Compound & Symmetry & Case & Method & Theoretical Eg (direct) [eV] & expt. \\
\hline
2H-WSe₂ & - & (0001) biaxial strain, ε = -1.6% & HSE06@PBE & 2.323 & unstrained WSe2 (P63/mmc): smallest direct gap = 1.62 eV (300 K, piezoreflectance) \\
La₄Ti₃O₁₂ (lanthanum titanium oxide) & R-3 & - & HSE & 4.535 & band gap = 3.95 eV (powder, diffuse reflectance onset) \\
ScNbO₄ (scandium niobium oxide) & P-4m2 & under 20 GPa pressure & PBE0 & 4.370 & ScNbO4 (monoclinic wolframite-type, P2/c) at ambient pressure: band gap = 4.8 eV (powder, UV-vis diffuse reflectance) \\
double perovskite Ba₂YNbO₆ & - & (001) plane strained biaxially by +1.5%, remaining dimensions unchanged & HSE06@PBE & 4.777 & unstrained Ba2YNbO6 (Fm-3m): band gap = 3.8 eV (powder, diffuse reflectance) \\